{"formula": "Ag3InSb2", "sg": "I4/mmm", "xc": "DFT-r2SCAN", "volume [Å³/atom]": 23.9}
{"formula": "rocksalt CdO", "xc": "LAK", "volume [Å³/atom]": 13.7, "experiment": "volume 12.95 Å³/atom (diffraction)"}
{"formula": "ordered CdS0.4Se0.2Te0.4", "sg": "R3m", "xc": "PET-OMat-S (machine-learned potential)", "volume [Å³/atom]": 30.8}
{"formula": "Pt4VMnZr2", "sg": "Cmmm", "xc": "r2SCAN+rVV10", "volume [Å³/atom]": 16.3}
{"formula": "ordered Cs0.5K1.5AgSb", "sg": "Pm", "xc": "DFT-HSE06", "volume [Å³/atom]": 37.2}
{"formula": "BiGaO3", "sg": "Pcca", "case": "+0.75% biaxial strain in the (010) plane", "xc": "PET-OMAD-S (machine-learned potential)", "volume [Å³/atom]": 14.0}
{"formula": "B2NP", "sg": "P3m1", "xc": "DFT (LDA)", "volume [Å³/atom]": 8.5}
{"formula": "AlB5N6", "sg": "P3m1", "case": "under 2.5 GPa", "xc": "GFN1-xTB (tight binding)", "volume [Å³/atom]": 6.7}
{"formula": "Be5Sc", "sg": "P6/mmm", "xc": "MS2", "volume [Å³/atom]": 10.3}
{"formula": "P2S3", "sg": "P2_1/c", "xc": "PET-OMat-S+D3(BJ) (machine-learned potential)", "volume [Å³/atom]": 21.6}
{"formula": "ordered Sr0.5Ca0.5S", "sg": "R-3m", "xc": "DFT-PBEsol", "volume [Å³/atom]": 24.4}
{"formula": "ordered RbAuSe0.5S0.5", "sg": "Amm2", "xc": "DFT-r2SCAN", "volume [Å³/atom]": 31.6}
{"formula": "CuAsN2", "sg": "I-42d", "xc": "DFT-HSE06", "volume [Å³/atom]": 11.1}
{"formula": "rock-salt CaO", "sg": "Fm-3m", "xc": "DFT-r2SCAN", "volume [Å³/atom]": 13.8, "experiment": "volume 13.92 Å³/atom (298 K, diffraction)"}
{"formula": "ordered Ga0.25Al0.75P0.75Sb0.25", "sg": "Cm", "case": "ε_[010] = -1%, uniaxial", "xc": "DFT (LDA)", "volume [Å³/atom]": 21.7}
{"formula": "Mn2W", "sg": "C2/m", "xc": "DFT-r2SCAN", "remark": "doubtful", "volume [Å³/atom]": 13.4}
{"formula": "YZn3Al2", "sg": "P6/mmm", "xc": "DFT-PBEsol", "volume [Å³/atom]": 17.0}
{"formula": "Ga4N3As", "sg": "P3m1", "case": "(10-10) biaxial strain, ε = +1.5%", "xc": "SevenNet-l3i5 (machine-learned potential)", "volume [Å³/atom]": 13.9}
{"formula": "ordered In0.5Ga0.5P0.5Sb0.5", "sg": "Pmm2", "xc": "DFT-PBEsol", "volume [Å³/atom]": 26.8}
{"formula": "Nb2AlC", "sg": "R3m", "xc": "SCAN", "volume [Å³/atom]": 14.4}
{"formula": "SiS2F5", "sg": "C2/m", "xc": "HSE06+D3(BJ)", "volume [Å³/atom]": 14.3}
{"formula": "VW3Si2C6", "sg": "P3m1", "case": "under 5 GPa", "xc": "r2SCAN+SOC", "volume [Å³/atom]": 11.5}
{"formula": "Si2CGe", "sg": "Pmm2", "case": "ε_[010] = -1.5%, uniaxial", "xc": "DFT-r2SCAN", "volume [Å³/atom]": 15.4}
{"formula": "Ag2Zn2AlGaS6", "sg": "P1", "xc": "r2SCAN+D4", "volume [Å³/atom]": 20.5}